DFT results

crystal & space group & case & method & remark & calculated band gap [eV] & experiment \\
\hline
wolframite-type ScTaO$_4$ & - & uniaxial strain ε = -1.5% along [001] & r2SCAN & - & 4.66 & - \\
ZrSnS$_2$Se$_2$ & - & atomically thin sheet, uniaxially strained by +2% along a shortest lattice vector & HSE03 & - & 0.35 & - \\
CoNi3Si8 & Pmmm & +2% biaxial strain in the (001) plane, other dimensions held & r2SCAN & - & 0.00 & - \\
Cd$_3$BN$_3$ & P4/mmm, no. 123 & under uniaxial strain of +2% in the [100] direction, other dimensions fixed & PBEsol & - & 0.00 & - \\
Na$_3$OI & Pm$\bar{3}$m, no. 221 & (001) in-plane biaxial strain of +2.4% & RPBE & - & 1.79 & - \\
ordered Sb$_2$S$_{1.5}$Se$_{1.5}$ & Pmc2$_1$, no. 26 & uniaxial strain ε = +3.6% along [001] & HSE06@PBE & doubtful: the step to a band edge, which was taken from another method's bands, may not hold here & 1.31 & Sb2S1.5Se1.5 (alloy, Pnma): band gap 1.33 eV (nanostructure, optical absorption) \\
γ-TeO$_2$ & P2$_1$2$_1$2$_1$, no. 19 & +1.5% biaxial strain parallel to (001), zero out-of-plane strain & PBE & - & 2.87 & unstrained TeO2 (amorphous): optical gap 3.44 eV \\
ordered As$_2$Se$_{1.5}$S$_{1.5}$ & - & atomically thin sheet & HSE06 & - & 2.86 & - \\
cubic PbTiO$_3$ & Pm$\bar{3}$m, no. 221 & - & LDA & - & 1.53 & - \\
Bi$_2$Sb$_2$S$_3$Se$_3$ & R3m, no. 160 & - & r2SCAN+D3(BJ) & - & 0.51 & - \\
Ni$_3$AgCu$_2$In$_2$ & Pmm2, no. 25 & - & revPBE & - & 0.00 & - \\
LaI$_2$ & I4/mmm, no. 139 & - & LDA & - & 0.00 & band gap 0 eV (metallic, no gap) \\